Simulation summary

Crystal	Space group	lab value	Method	Remark	Incompressibility [GPa]
LiMg3Zn6Al2	R3m	-	DFT-PBEsol	-	67
B3AlP2Sb2	P3m1	-	MACE-MPA-0 (machine-learned potential)	doubtful: it relaxed to a cell whose proportions differ from the given one's by over 8%	100
Ca2RhAgN	P4/mmm	-	PET-OMat-S (machine-learned potential)	-	73
pyrite-type magnesium ditelluride	-	-	DFT-r2SCAN	-	42
ZrTiBSe	P-6m2	-	DFT-PBEsol	-	146
SrIn2Se4	I422	-	DFT-PBEsol	-	31
Ti4NiPd	P4/mmm	-	PET-OMat-S (machine-learned potential)	-	135
Na3VS2Se2	Fmm2	-	PET-OMAD-S (machine-learned potential)	-	24
Mg4CuSi	I422	-	PET-OMat-S (machine-learned potential)	-	53
Mg2HgZn3S6	P3m1	-	DFT-PBEsol	-	67
H2AsPZrO6	P3	-	SevenNet-0+D3(BJ) (machine-learned potential)	-	26
CaBe2N2	I4/mcm	-	DFT-r2SCAN	-	120
GaAlAs2	P3m1	-	DFT-PBEsol	-	71
B2Se2ClF	Amm2	-	SevenNet-l3i5+D3(BJ) (machine-learned potential)	-	15
RbLi2PBr6	R-3	-	PET-OMAD-S (machine-learned potential)	-	14
As4O2Se3S	P1	-	rVV10	-	21
Y2ZnAl	Amm2	-	PET-OMAD-S (machine-learned potential)	-	56
LiAgSc2Te4	I-4	-	PET-OMAD-S (machine-learned potential)	-	34
HfMnFe6Al4	C2/m	-	DFT-PBEsol	-	193
Hf3NbCN3	P4/mmm	-	DFT-PBEsol	-	286
IrPdIn	C2/m	-	MACE-MPA-0 (machine-learned potential)	-	162
AlAsO4 (aluminium arsenate)	F-43m	AlAsO4 (low-quartz type, P3121): bulk modulus 36 GPa (single crystal, single-crystal X-ray diffraction in diamond-anvil cell)	DFT-PBEsol	-	108
SrTiIrGa	F-43m	-	SevenNet-l3i5 (machine-learned potential)	-	120
Na4Au2PSb	Amm2	-	DFT-PBEsol	-	32
Zn3Ru	P6_3/mmc	-	DFT-PBEsol	-	157
Ca2IrH5	I4mm	-	PET-OMAD-S (machine-learned potential)	-	52
Zr4GaC2S	P-6m2	-	SevenNet-0 (machine-learned potential)	-	133
NbCoNiAl	F-43m	-	DFT-PBEsol	-	203
Cd2SnSiSb4	I-42m	-	MACE-MPA-0 (machine-learned potential)	-	38
Cu2HgSnS2Te2	Fmm2	-	MACE-MPA-0 (machine-learned potential)	-	46
YTeH	P-6m2	-	SevenNet-0+D3(BJ) (machine-learned potential)	-	70
SrLaZn2Si2	P-3m1	-	DFT-PBEsol	-	67